With PBEsol+D3(BJ), we obtain for body-centered cubic Na a Drude plasma energy (mean over directions) of 6.321 eV and a resistivity times mean free path, ρλ (mean over directions) of 13.05 10⁻¹⁶ Ω m². In the lab, it shows a plasma energy of 5.7 eV (by fitting optical data).
Calculations on cubic Fe3 W1 (Fm3̄m, cubic) with PBEsol yield a Drude plasma energy (mean over directions) of 4.374 eV, a resistivity times mean free path, ρλ (mean over directions) of 8.015 10⁻¹⁶ Ω m², an energy of mixing from W and Fe in the Im-3m structure of 33.65 meV/atom, a Poisson's ratio (Hill average) of 0.355, a longitudinal speed of sound in a polycrystal of 5.365 km/s and a transverse speed of sound in a polycrystal of 2.541 km/s.
Calculations on CoAl (R-3m) with PBE yield a Drude plasma energy (mean over directions) of 3.999 eV, a Drude plasma energy (in the basal plane) of 4.013 eV, a Drude plasma energy (along c) of 3.970 eV, a resistivity times mean free path, ρλ (mean over directions) of 17.05 10⁻¹⁶ Ω m², a resistivity times mean free path, ρλ (in the basal plane) of 17.04 10⁻¹⁶ Ω m² and a resistivity times mean free path, ρλ (along c) of 17.07 10⁻¹⁶ Ω m².
With PBE, we obtain for face-centered cubic Pt a Drude plasma energy (mean over directions) of 8.869 eV and a resistivity times mean free path, ρλ (mean over directions) of 3.481 10⁻¹⁶ Ω m². Measurements on it find a plasma energy of 5.15 eV (fcc, optical).
With PBE, we obtain for fcc Al a Drude plasma energy (mean over directions) of 12.41 eV and a resistivity times mean free path, ρλ (mean over directions) of 5.056 10⁻¹⁶ Ω m². Experiment gives it a plasma energy of 15 eV and a product of resistivity and mean free path of 7.6 10⁻¹⁶ Ω m² (single crystal, by Fuchs' model, residual resistivity against thickness).
Calculations on face-centered cubic Pd with PBEsol yield a Drude plasma energy (mean over directions) of 7.464 eV and a resistivity times mean free path, ρλ (mean over directions) of 4.077 10⁻¹⁶ Ω m². When Pd (Fm-3m) is measured, the plasma energy is 5.46 eV (Drude fit by eye to infrared optical constants).
With PBEsol, we obtain for Li3Ag (Pm-3m) a Drude plasma energy (mean over directions) of 6.175 eV, a resistivity times mean free path, ρλ (mean over directions) of 11.04 10⁻¹⁶ Ω m² and an energy of mixing from Li and Ag in the Fm-3m structure of -104.6 meV/atom.
Calculations on bcc Sr with PBE (remark: doubtful) yield a Drude plasma energy (mean over directions) of 2.502 eV.